[DFT-PBEsol] tetragonal Pb2ZrTiO6 (lead zirconate titanate 50/50) (No. 87), biaxially strained by -1.6% in the (001) plane: atomic volume = 12.7 Å3/atom
[DFT-PBEsol] AgRu3 (Pm-3m): compression modulus = 265 GPa
[SevenNet-l3i5 (machine-learned potential)] cubic Ru5Ni3 (No. 229): elastic stiffness c11 = 250.2 GPa, elastic stiffness c12 = 271.2 GPa, elastic stiffness c44 = 145.3 GPa
[DFT-PBEsol] beta-Si3N4 (P63/m), +0.75% biaxial strain in the (0001) plane: calculated lowest direct bandgap = 4.444 eV [experimental value: unstrained Si3N4 (γ, spinel, Fd-3m): band gap 5.05 eV]
[DFT (LDA)] trigonal TaMo3S4Se4 (No. 156), biaxially strained by -2% in the (0001) plane: density of electronic states g(E) within roughly 0.4 eV on either side of the Fermi level = 0.234 states/eV per atom
[revPBE] monoclinic BiSbSeTe2 (No. 8) (remark: doubtful: it includes the strain energy of another functional's geometry): total energy minus that of the C2/m configuration in which 56% of pairs are unlike = 1.888 meV atom⁻¹
[DFT-PBEsol] cubic Hf3TiN4 (No. 221): density of electronic states g(E) within roughly 0.2 eV on either side of the Fermi level = 0.367 states/eV per atom
[DFT-PBEsol] cubic Nb4C3N (No. 221): heat of formation = -0.78 eV per atom
[DFT-PBEsol] hexagonal TiP (titanium monophosphide) (No. 194): ρ_calc = 4.280 g/cm3, mean nearest-neighbour (NN) spacing = 2.487 Å, cell parameter a = 3.375 Å, unit-cell edge length c = 12.41 Å, mean P-site bond distance (CN = 6) = 2.490 Å [experimental value: density 4.08 g/cm³ (crystal or theoretical maximum density), a = 3.487 Å (room-temperature form, similar to NiAs)]
[PET-OMat-S (machine-learned potential)] orthorhombic Ti2NbTaSi4 (No. 47): heat of formation = -0.39 eV per atom
[PBE+D3(BJ)] tetragonal MoN (molybdenum mononitride) (No. 139): atomic volume = 11.5 Å3/atom [experimental value: MoN (P63mc): volume 10.01 Å³/atom (diffraction)]
[GFN1-xTB (tight binding)] trigonal PbSi3C4 (No. 156): electron effective mass = 0.54 mₑ
[PET-OMAD-S (machine-learned potential)] tetragonal GeSb2Se4 (No. 119), external pressure of 8 GPa: atomic volume = 22.6 Å3/atom
[DFT (LDA)] trigonal Se (P3221), +1% biaxial strain in the (0001) plane: atomic volume = 23.1 Å3/atom [experimental value: unstrained Se (P3221): volume 27.10 Å³/atom (diffraction)]
[vdW-DF2] orthorhombic MnCoPtNi (No. 47), biaxially strained by +1.5% in the (001) plane: density of electronic states g(E) within roughly 0.2 eV on either side of the Fermi level = 1.069 states/eV per atom, mean magnitude of the group velocity on the Fermi surface = 2.985 10⁵ m/s, spin polarisation near the Fermi level = -55.81 %, largest local spin magnetic moment μ_spin = 3.672 μB, strain-induced change in total energy = 2.292 meV atom⁻¹, direction-averaged in-plane stress σ_ip (positive for tension) = 2.083 GPa
[DFT-PBEsol] monoclinic ScGa2AlN4 (No. 6) (remark: doubtful): harmonic mean of the directional hole effective masses = 0.588 mₑ